First-principles data

AgAl4 (R-3m, No. 166), -1% uniaxial strain along [11-20] by PET-OMAD-S (machine-learned potential) => elastic strain energy 0.497 meV per atom, longitudinal stress in uniaxial tension (+) or compression (−) -0.995 GPa
Ba3CoN2O (P4/mmm, No. 123) by GGA-PBEsol => E_form -1.08 eV/atom
WMoSn (I4/mmm, No. 139), +1% biaxial strain in the (001) plane by HSE12s => electronic density of states near the Fermi level (within about 0.2 eV) 0.235 states/eV per atom, elastic strain energy 4.426 meV per atom, mean biaxial stress (tension positive) 3.836 GPa
CaGe2Br6 (R-3m, No. 166) by rVV10 => lowest zone-center optical phonon frequency (negative if imaginary) 17.57 1/cm
AlHf4N4 (I4/m, No. 87), at 16 GPa by GAM => cell volume per atom 11.6 Å³/atom
MgZrPdAl (F-43m, No. 216) by r²SCAN => E_form -0.50 eV/atom
ilmenite sodium metaniobate, -2% biaxial strain in the (0001) plane by PBE0 => calculated lowest direct bandgap 6.526 eV [lab value: unstrained NaNbO3 (Pbcm): smallest direct gap = 4.45 eV (295 K, spectroscopic ellipsometry)]
WZ aluminium arsenide by HSE (remark: doubtful: the k-points may have missed a band edge, or a crossing of bands) => calculated Eg 2.43 eV [lab value: AlAs (zincblende, F-43m): band gap = 2.15 eV (300 K, indirect, excitonic gap, photoluminescence)]
Hf5Cu (P4/mmm) by GGA-PBEsol => E_form -0.04 eV/atom
strontium orthogermanate (Sr2GeO4) (I4/mmm, No. 139) by r²SCAN => static relative permittivity 15.6
MgCu2SiS2Se2 (Fmm2, No. 42) by r²SCAN => bulk modulus B 73 GPa
InGa3Al2P6 (Pmm2, No. 25) by PET-OMAD-S+D3(BJ) (machine-learned potential) => lowest zone-center optical phonon frequency (negative if imaginary) 56.35 1/cm, lattice thermal conductivity at 300 K, averaged over x, y and z 25.94 W/(m·K), average lattice thermal conductivity of the isotopically pure crystal at 300 K 26.30 W/(m·K)
BaMgSnSe4 (P4/nbm) by r²SCAN => E_form -1.34 eV/atom
AgPb2Br5 (C2/c), at 1.5 GPa by CHGNet 0.3.0 (machine-learned potential) => cell volume per atom 29.3 Å³/atom [lab value: AgPb2Br5 (C2/c) at ambient pressure: volume = 29.22 Å³/atom (diffraction)]
Sc6Ir3Ni2Pd (Cmmm, No. 65) by DFT-LDA (remark: doubtful: it includes the strain energy of another functional's geometry) => ΔH_mix relative to Sc2IrPd (P4/mmm) and Sc2IrNi (P4/mmm) 6.619 meV per atom
Cs2AgAuTe2 (P-6m2, No. 187), +1% uniaxial strain along [0001] by r²SCAN50 => calculated Eg 2.65 eV
Rb2ScCl5 (P4/mmm, No. 123) by r²SCAN => mass density 2.491 g/cc, average nearest-neighbour interatomic distance 2.745 Å, a 7.264 Å, cell parameter along the c axis 4.966 Å, average distance from the Rb site to its 10 nearest neighbors 3.585 Å
Sc4NiCu3 (P4/mmm, No. 123) by r²SCAN => calculated Eg 0.00 eV
Sc3RuGa2Al3 (P-62m, No. 189) by r²SCAN => ab-plane electron-phonon resistivity at 300 K 27.77 μΩ·cm, phonon-limited resistivity along the c axis at 300 K 21.97 μΩ·cm, λep 0.269, average distance an electron travels between collisions at 300 K 7.942 nm
In6As5N (P31m, No. 157) by GGA-PBEsol => G_Hill 27.28 GPa, Young's modulus (Voigt–Reuss–Hill average) 71.59 GPa, highest Γ-point phonon frequency of the simulation cell 479.5 1/cm, ΔH_mix relative to InN (P63mc) and InAs (P63mc) 45.73 meV per atom, Poisson's ratio (Hill) 0.312, Vickers hardness (empirical model) 4.120 GPa
Zn3InAlSe6 (R3, No. 146) by r²SCAN+D4 (remark: doubtful: it includes the strain energy of another functional's geometry) => E_form -0.84 eV/atom
RhIr2Al3 (P4/mmm, No. 123) by GGA-PBEsol => E_form -0.98 eV/atom
Sr2MnZnO2Se2 (Cm, No. 8) by GGA-PBEsol => cell volume per atom 20.2 Å³/atom
HfSnO (P3m1, No. 156) by MACE-MPA-0 (machine-learned potential) (remark: doubtful: it relaxed to a cell whose proportions differ from the given one's by over 8%) => cell volume per atom 19.7 Å³/atom
D022 vanadium trialuminide, +1% biaxial strain in the (110) plane by GGA-PBEsol (remark: without LO-TO splitting) => highest-frequency Γ mode without LO–TO splitting 395 1/cm
Ba2Cu2STeSe (Cm, No. 8), +2% biaxial strain in the (001) plane by PET-MAD-S 1.6 (machine-learned potential) => lowest zone-center optical phonon frequency (negative if imaginary) 43.39 1/cm
Tl2O2FI (Pmm2, No. 25) by HSE06+D3(BJ) => electronic density of states near the Fermi level (within about 0.4 eV) 0.078 states/eV per atom
RuCoNiAl3 (P3m1) by PET-OMat-S (machine-learned potential) (remark: without LO-TO splitting) => highest-frequency Γ mode without LO–TO splitting 368 1/cm
dinickel boride (Ni2B) (C2/m, No. 12) by SevenNet-0 (machine-learned potential) => E_form -0.31 eV/atom [lab value: Ni2B (tetragonal, I4/mcm): formation enthalpy = -63.8 kJ/mol (298 K)]
Ga2Al3As5 (Cm, No. 8) by vdW-DF3-opt1 => cell volume per atom 23.0 Å³/atom
MgHf3P4 (Pm-3m) by GGA-PBEsol => lowest zone-center optical phonon frequency (negative if imaginary) 72.23 1/cm
TiSnSe4 (P222_1, No. 17) by GGA-PBEsol => aggregate shear-wave velocity VS 1.332 km s⁻¹, Debye temperature ΘD from the average sound velocity 145.0 K